* trigonal ordered SnS$_{1.5}$Te$_{0.5}$ (P3m1, trigonal), same cell size and shape as Zr$_{2}$S$_{3}$Te: HSE06 DOS near E$_{F}$ (about ±0.2 eV) 0.159 states/eV per atom
* Ga4NPAs2 (P-4m2): PET-OMAD-S (machine-learned potential) mean atomic volume 18.7 Å³ per atom
* cubic MgHfIrAl (F$\bar{4}$3m, cubic): SevenNet-0 (machine-learned potential) lowest optical phonon frequency at Γ (imaginary shown as negative) 62.56 cm-1
* monoclinic K$_{2}$CaIBr$_{3}$ (Cm, monoclinic), +3% strain applied along the [010] axis: r²SCAN a-axis lattice constant 13.64 Å, b 4.476 Å, length of lattice vector c 9.296 Å, ρ$_{calc}$ 3.234 g cm⁻³, average nearest-neighbour interatomic distance 3.062 Å, shortest center-to-vertex distance in the I coordination polyhedron 3.104 Å
* tetragonal ZrRuIrIn (I$\bar{4}$m2, tetragonal): r²SCAN mean atomic volume 16.9 Å³ per atom
* PtPdAgAl (P4mm): M06-SX calculated band-gap energy 0.00 eV
* BaCa (Fd-3m): HSE06 mean atomic volume 53.0 Å³ per atom
* monoclinic HfO2 (P21/c), at 6 GPa: PBEsol compression modulus 191 GPa; vs expt.: HfO2 (P21/c): bulk modulus 195 GPa (X-ray diffraction under pressure)
* RbHS (Cmcm): r2SCANh calculated direct band gap 4.170 eV
* YZr5Al4 (P4/mmm): PBEsol (remark: doubtful: the average over energy may be far from the value at the Fermi level itself, and can even change the other way) DOS near E$_{F}$ (about ±0.2 eV) 0.886 states/eV per atom
* tetragonal SrGaP (P4/nmm, tetragonal), same cell size and shape as SrSnP: HSE06 DOS near E$_{F}$ (about ±0.2 eV) 0.143 states/eV per atom
* L21 GdPd$_{2}$In, (001) in-plane biaxial strain of +1%: PBEsol lowest optical phonon frequency at Γ (imaginary shown as negative) 70.51 cm-1